DFT results

A sheet of PtS2 (on the lattice of PtSe2) was studied in GGA-PBE (remark: without LO-TO splitting), where its highest phonon wavenumber at q = 0 (without LO–TO splitting) equals 309 1/cm.
L12 ScGa3 (space group Pm-3m) was studied in GGA-PBEsol, where its unit cell dimension a equals 4.046 angstrom, its mass density equals 6.373 g/cm³ and its nearest-neighbor distance averaged over all atoms equals 2.861 angstrom. Experiment gives it a = 4.095 Å (diffraction).
Within SevenNet-0 (machine-learned potential), CuAu-ordered InGaP2 is found to have a V/N of 23.5 Å3/atom.
Within LDA, BaSrTiSnO6 (space group #47) (+1.2% (100) biaxial strain) is found to have a V/N of 12.9 Å3/atom.
Mn3PtNi2Sb3 (space group #156) (-2% (0001) biaxial strain) was studied in GGA-PBEsol, where its unit cell dimension a equals 4.099 angstrom, its c equals 10.54 angstrom, its mass density equals 9.124 g/cm³, its nearest-neighbor distance averaged over all atoms equals 2.519 angstrom, its shortest bond length from Mn to its first coordination sphere equals 2.510 angstrom and its largest Mn–ligand distance in the first coordination shell equals 2.922 angstrom.
Within GGA-PBEsol, Hf2Zr3C5 (space group #166) is found to have a heat of formation of -0.97 eV atom⁻¹.
Within AM05, B2Te5 (space group #87) is found to have a hole eff. mass (directional harmonic avg.) of 0.313 m₀.
Within GGA-PBE, CaMgF4 (space group #31) is found to have a heat of formation of -3.58 eV atom⁻¹.
W4Se7Te (space group #8) (under uniaxial strain of +1.6% in the [010] direction) was studied in PET-OMat-S+D3(BJ) (machine-learned potential), where its V/N equals 20.8 Å3/atom.
indium oxide (In2O3) (space group #62) was studied in r²SCAN, where its total-energy difference E − E_Pbcn equals 185.4 meV atom⁻¹.
Within GGA-PBEsol, SnSrTi2O6 (space group Fm-3m) is found to have a Voigt–Reuss–Hill shear modulus of 104.2 GPa, an aggregate Young's modulus Y (VRH) of 263.8 GPa, a C11 of 331.8 GPa, a C12 of 116.0 GPa and a C44 of 101.7 GPa.
Within r²SCAN, SrPbZr2O6 (space group P4/mmm) (remark: doubtful: it includes the strain energy of another functional's geometry) is found to have a heat of formation of -3.16 eV atom⁻¹.
Within MS2, PbGe2SnTe5 (space group #156) (ordered, space group P3m1, 30% unlike pairs) is found to have a mean density of states in a window of roughly ±0.4 eV centred on EF of 0.477 states/eV per atom.
MnAu2 (space group #139) (-1.5% (001) biaxial strain) was studied in GGA-PBE, where its mean density of states in a window of roughly ±0.2 eV centred on EF equals 0.288 states/eV per atom, its ⟨vF⟩ equals 8.790 10⁵ m/s, its spin polarization near the Fermi level equals 3.06 % and its largest on-site spin moment equals 4.282 Bohr magnetons. Experimentally, unstrained MnAu2 (tetragonal, I4/mmm) has an ordered moment of 3.04 μB (for Mn, 290 K).
Mn3Co6Ga2Ge (space group #164) (uniaxially strained by -4.5% along [11-20], zero transverse strain) was studied in GGA-PBE (remark: doubtful), where its magnetization M equals 1.09 μ_B/atom.
Within PET-OMat-S (machine-learned potential), Ni2ZnTi (space group Fm-3m) is found to have an incompressibility of 158 GPa.
Co2ZnO3 (space group #12) (alternating spin-up and spin-down (010) planes) was studied in GGA-PBEsol (remark: doubtful: it includes the strain energy of another functional's geometry), where its ΔE vs. the FM-initialized calculation equals 97.41 meV per Co atom.
Within rigid-ion Morse (force field), forsterite (magnesium orthosilicate) (under uniaxial strain of +0.75% in the [100] direction) is found to have an energy relative to the unstrained structure of 0.259 meV atom⁻¹ and an applied uniaxial stress (σ > 0 for tension) of 1.022 GPa.
RbV2O5 (space group #59) was studied in GGA-PBEsol (remark: doubtful: the gap is so narrow that the bands may be inverted), where its CBM effective mass equals 2.71 m₀.
Within rVV10, Mg4ZrN4 (space group P-43m) (+1.5% biaxial strain in the (001) plane) is found to have a CBM effective mass of 0.37 m₀.
Within r²SCAN, Hf4N3 (space group #139) (+0.5% (001) biaxial strain) is found to have a V/N of 13.3 Å3/atom.
Within GGA-PBEsol, Ti2CuAl (space group #65) (uniaxially strained by +3.6% along [100], zero transverse strain) is found to have a mean density of states in a window of roughly ±0.2 eV centred on EF of 1.121 states/eV per atom, a ⟨vF⟩ of 2.790 10⁵ m/s, an energy relative to the unstrained structure of 7.866 meV atom⁻¹ and an applied uniaxial stress (σ > 0 for tension) of 5.353 GPa.
RuCo5 (space group #10) (under uniaxial strain of +1% in the [010] direction) was studied in r²SCAN, where its magnetization M equals 1.71 μ_B/atom.
ZrSiC2 (space group R3m) was studied in PET-MAD-S 1.6 (machine-learned potential) (remark: doubtful: the cell is unstable against strain in DFT), where its Voigt–Reuss–Hill shear modulus equals 60.80 GPa, its aggregate Young's modulus Y (VRH) equals 161.5 GPa, its C11 equals 273.8 GPa, its C12 equals 74.77 GPa, its C13 equals 95.65 GPa and its C33 equals 346.1 GPa.
Within HSE06@PBE, InAlS3 (space group #155) is found to have a computed electronic band gap of 2.22 eV.
Within GGA-PBEsol, WPt6Al6 (space group #8) is found to have a heat of formation of -0.62 eV atom⁻¹.
TaNb2CN2 (space group #44) (-1% (010) biaxial strain) was studied in PET-OMat-S (machine-learned potential), where its energy relative to the unstrained structure equals 4.291 meV atom⁻¹ and its average of the two in-plane principal stresses (tension taken as positive) equals -6.561 GPa.
Within LDA, Al2PAs (space group R3m) (at 6 GPa) is found to have a V/N of 19.9 Å3/atom.
Within r²SCAN+rVV10, CoPd3Si4 (space group #6) (pressure: 8 GPa) is found to have a mean density of states in a window of roughly ±0.2 eV centred on EF of 0.258 states/eV per atom.
ZrSe (space group #194) was studied in r²SCAN, where its mean density of states in a window of roughly ±0.2 eV centred on EF equals 0.378 states/eV per atom.
Al5P3As2 (space group I-4m2) was studied in HSE06, where its computed minimum vertical band gap equals 2.346 eV.
Within WC, a sheet of platinum diselenide (PtSe2) (+2% in-plane uniaxial strain perpendicular to the shortest lattice vector) is found to have a computed minimum vertical band gap of 1.459 eV.